Computed values

Within vdW-DF-cx, PdCl2 in R-3m is found to have a volume per atom of 20.1 A^3/atom. Measurements on PdCl2 (Pnnm) find a volume of 23.33 Å³/atom (diffraction).
AuBi₄PdSn₄ in P222₁, orthorhombic (2 + 2 superlattice) was studied in DFT-r2SCAN, where its volume per atom equals 27.0 A^3/atom.
ordered Ba₀.₅Sr₀.₅MoO₃ in P4/mmm, tetragonal was studied in PET-OMat-S (machine-learned potential), where its volume per atom equals 13.8 A^3/atom.
Within DFT-PBEsol, MgZnCd2O4 in P-4m2 (2 + 2 superlattice) is found to have a volume per atom of 13.9 A^3/atom.
Ga₂NPV₄ in P-6m2, hexagonal (2 + 2 superlattice) was studied in DFT-PBE, where its volume per atom equals 13.3 A^3/atom.
CrV in P4/mmm, tetragonal (3 + 3 superlattice) was studied in PET-MAD-S 1.6 (machine-learned potential), where its volume per atom equals 12.4 A^3/atom.
IrPd in P-6m2, hexagonal (1 + 1 superlattice) was studied in PET-OMAD-S (machine-learned potential), where its volume per atom equals 14.3 A^3/atom.
ordered WSi₀.₅Ge₀.₅ in Pmm2, orthorhombic was studied in MACE-MPA-0 (machine-learned potential), where its volume per atom equals 15.5 A^3/atom.
CdHg₂S₆Zn₃ in Cm, monoclinic was studied in Stillinger-Weber (force field), where its volume per atom equals 22.3 A^3/atom.
Within DFT-PBE, AgCuS₄Ta₂ in P3m1, trigonal (2 + 2 superlattice) is found to have a volume per atom of 17.4 A^3/atom.
TiNbCo2Pt2Al2 in Pmmm (2 + 2 superlattice) was studied in DFT-PBEsol, where its volume per atom equals 13.8 A^3/atom.
AsGa₃PSb in Pm, monoclinic (2 + 2 superlattice) was studied in DFT-PBEsol, where its volume per atom equals 23.5 A^3/atom.
Within PBE+D3(BJ), zinc-blende AlAs is found to have a volume per atom of 22.8 A^3/atom. Experiment gives AlAs (F-43m) a volume of 22.67 Å³/atom (diffraction).
La₆LuSc in Pmm2, orthorhombic (1 + 1 superlattice) was studied in DFT-r2SCAN, where its volume per atom equals 35.1 A^3/atom.
Janus SnSSe in P3m1 was studied in PBE+D3(BJ), where its volume per atom equals 24.0 A^3/atom.
Within DFT-PBEsol, Ba2Ag2BiAs in P-6m2 (1 + 1 superlattice) is found to have a volume per atom of 29.4 A^3/atom.
ordered Sn₀.₅Ge₀.₅ in R-3m, rhombohedral was studied in PET-OMAD-S (machine-learned potential), where its volume per atom equals 28.8 A^3/atom.
Within PET-OMAD-S (machine-learned potential), ZrTi2VGe4 in Pmmm is found to have a volume per atom of 15.9 A^3/atom.
AgCu₂In in P4/mmm, tetragonal was studied in DFT-PBEsol, where its volume per atom equals 15.0 A^3/atom.
Within MACE-MPA-0 (machine-learned potential), CuGeO₂ in P3m1, trigonal is found to have a volume per atom of 13.1 A^3/atom.
rhombohedral S₂W was studied in PET-OMat-S+D3(BJ) (machine-learned potential), where its volume per atom equals 17.6 A^3/atom. When S2W (R3m) is measured, the volume is 17.74 Å³/atom (diffraction).
Within MACE-MPA-0 (machine-learned potential), GeSi₃Sn₂ in Cm, monoclinic is found to have a volume per atom of 25.1 A^3/atom.
BiNi₂Sn in P-3m1, trigonal (4 + 4 superlattice) was studied in optB88-vdW, where its volume per atom equals 18.8 A^3/atom.
Within PET-OMAD-S (machine-learned potential), TiMo2RuC2 in Imm2 is found to have a volume per atom of 11.9 A^3/atom.
Within PET-OMat-S (machine-learned potential), A15 Nb₃Sb is found to have a volume per atom of 18.8 A^3/atom. When it is measured, the volume is 18.19 Å³/atom (diffraction).
Sr2TiSnO6 in P4/mmm was studied in DFT-PBEsol, where its volume per atom equals 12.6 A^3/atom.
Within DFT-PBEsol, Ag₂BiLi₄Sb in P4/nmm, tetragonal (2 + 2 superlattice) (remark: doubtful: the cells may differ in a second way, such as a distortion that only some of them made, so their differences needn't come from the stated change) is found to have a volume per atom of 17.7 A^3/atom.
Within SevenNet-0 (machine-learned potential), Al2AsP in R3m (2 + 2 superlattice) is found to have a volume per atom of 22.1 A^3/atom.
ordered In₀.₂₅Ga₀.₇₅As in Pmm2, orthorhombic was studied in PET-OMAD-S (machine-learned potential), where its volume per atom equals 24.0 A^3/atom.
Within PBE+D3(BJ), AlS₄V in P2/m, monoclinic is found to have a volume per atom of 17.2 A^3/atom.
orthorhombic Se₂Si was studied in PBEsol+D3(BJ) (remark: doubtful: it relaxed to a cell whose proportions differ from the given one's by over 8%), where its volume per atom equals 24.6 A^3/atom. Experiment gives it a volume of 28.25 Å³/atom (diffraction).
Within PET-OMat-S (machine-learned potential), CdPb₃Se₄ in R-3m, rhombohedral is found to have a volume per atom of 28.3 A^3/atom.